Computed values

Experiment gives BaFeSi4O10 (P4/ncc) a bulk modulus of 62 GPa (gillespite I (tetragonal), single crystal, isothermal, static compression). We ran r2SCAN+D4, Reuss's bound, as under hydrostatic pressure on BaFeSi4O10 in P4/ncc and found that its bulk modulus B is 86 GPa.
Measurements on CuAlS2 (I-42d) find a bulk modulus of 94 GPa (chalcopyrite). We ran r2SCAN+rVV10 on chalcopyrite CuAlS<sub>2</sub> and found that its bulk modulus B is 92 GPa.
In experiments on Bi2Se3 (R-3m), the bulk modulus is 53 GPa (rhombohedral tetradymite, 300 K, high-pressure powder XRD). We ran vdW-DF3-opt2 on paraguanajuatite (Bi<sub>2</sub>Se<sub>3</sub>) and found that its bulk modulus B is 38 GPa.
Experimentally, KF (Fm-3m) has a bulk modulus of 31.8 GPa (cubic, single crystal, 295 K, derived from single-crystal elastic constants). When rock-salt KF (using the r²SCAN-relaxed structure) is calculated with AFQMC, under hydrostatic pressure (remark: in a supercell of 8 atoms, carried to the infinite crystal by the RPA), the bulk modulus B is 44 GPa.
Measurements on CuGaS2 (I-42d) find a bulk modulus of 97 GPa. When chalcopyrite CuGaS2 in I-42d is calculated with PET-MAD, Reuss's bound at 300 K, on a structure that the potential relaxed and DFT didn't, the bulk modulus B is 75 GPa.
Experimentally, HfGeO4 (I41/a) has a bulk modulus of 242 GPa (high-pressure angle-dispersive powder X-ray diffraction). We ran r2SCAN0 on HfGeO4 in I41/a and found that its bulk modulus B is 255 GPa.
As measured, YMg (Pm-3m) has a bulk modulus of 42 GPa (Voigt average from measured stiffnesses). We ran DFT (PBE) on B2 YMg in Pm-3m and found that its bulk modulus B is 41 GPa.
Experimentally, BaSO4 (Pnma) has a bulk modulus of 52.9 GPa (orthorhombic, single crystal, 288 K, Reuss value from single-crystal elastic constants). When BaSO4 in Pnma is calculated with PET-OMAD, Reuss's bound at 300 K, on a structure that the potential relaxed and DFT didn't, the bulk modulus B is 47 GPa.
Measurements on HgSe (F-43m) find a bulk modulus of 51.7 GPa (zincblende). We ran r2SCAN meta-GGA on zinc-blende HgSe in F-43m and found that its bulk modulus B is 50 GPa.
When Tb (P63/mmc) is measured, the bulk modulus is 39.9 GPa (298 K, isothermal). We ran LAK on alpha-Tb and found that its bulk modulus B is 42 GPa.
When Sn3N4 (Fd-3m) is measured, the bulk modulus is 158 GPa (powder, high-pressure X-ray diffraction in argon). When spinel Sn<sub>3</sub>N<sub>4</sub> is calculated with rVV10, the bulk modulus B is 149 GPa.
When RbBr (Fm-3m) is measured, the bulk modulus is 13 GPa (rocksalt, 293 K). We ran BEEF-vdW on rock-salt RbBr in Fm-3m and found that its bulk modulus B is 12 GPa.